Simulation summary

Calculations on paraelectric LiTaO₃ (ε_biax = +1.5% in the (0001) plane) with HSE06@PBE yield a computed energy band gap of 5.1 eV. As measured, unstrained LiTaO3 (R3c) has a band gap of 4.5 eV (UV absorption edge).

Calculations on cubic Ir₃Al (Pm3̄m) (at the lattice parameters of Ir₃In) with GGA-PBEsol (remark: without LO-TO splitting) yield a highest phonon wavenumber at q = 0 (without LO–TO splitting) of 208 cm-1.